First-principles data

Compound; Symmetry; Case; Theory; Remark; Result; measured
WMoN2; Pmm2, #25; -; DFT-PBEsol; -; "N(E) within ~0.2 eV of E_F 0.508 states/eV per atom; Fermi velocity averaged over the Fermi surface 5.615 10⁵ m/s; arithmetic mean of the Voigt and Reuss shear moduli 166.7 GPa; VRH Young's modulus 437.3 GPa; polarization-averaged intraband plasma energy 7.095 eV; direction-averaged ρλ 6.191 10⁻¹⁶ Ω m²"; -
rutile SnO2; P42/mnm; -0.5% uniaxial strain along [001]; rigid-ion Morse (force field); -; lowest zone-center optical phonon frequency (negative if imaginary) 171.0 1/cm; -
CaCd3O4; Pm-3m, #221; -; PBE+D3; doubtful: it includes the strain energy of another functional's geometry; heat of formation -1.57 eV per atom; -
H-phase Ti2AlC; -; +0.75% equibiaxial strain in (0001); DFT-PBEsol; -; electron-phonon resistivity at 300 K 11.5 μΩ·cm; unstrained Ti2AlC (P63/mmc): resistivity = 40 μΩ cm (ceramic)
KLaO2; R-3m; -; WC; -; V/N 18.3 Å3/atom; volume = 18.49 Å³/atom (diffraction)
In2GaP3; I-4m2, #119; -; PET-OMAD-S (machine-learned potential); -; B_0 69 GPa; -
L12 Pt3Sn; -; under 12 GPa pressure; SCAN; -; "N(E) within ~0.2 eV of E_F 0.283 states/eV per atom; Fermi velocity averaged over the Fermi surface 3.561 10⁵ m/s"; -
rutile MgF2; P42/mnm, #136; -; DFT-PBEsol; -; V/N 11.0 Å3/atom; volume = 10.73 Å³/atom (diffraction)
zinc-blende ZnS; F-43m, #216; under 3 GPa pressure; AM05; -; hole effective mass (harmonic mean over directions) 0.367 m_0; ZnS (zincblende, F-43m) at ambient pressure: hole mass = 0.59 m_e (300 K)
CaCN2; R-3m, #166; +1.6% equibiaxial strain in (0001); DFT-PBEsol; -; "hole effective mass (harmonic mean over directions) 0.836 m_0; arithmetic mean of the Voigt and Reuss shear moduli 19.54 GPa; VRH Young's modulus 53.53 GPa; C11 96.65 GPa; C12 32.82 GPa"; -
B6P; R-3m, #166; +1.2% equibiaxial strain in (0001); PET-OMat-S (machine-learned potential); -; V/N 8.9 Å3/atom; -
ZnAl2O4 spinel; Fd-3m, #227; ε_[001] = +2.4%, uniaxial; DFT (LDA); -; V/N 9.3 Å3/atom; unstrained ZnAl2O4 (Fd-3m): volume = 9.44 Å³/atom (diffraction)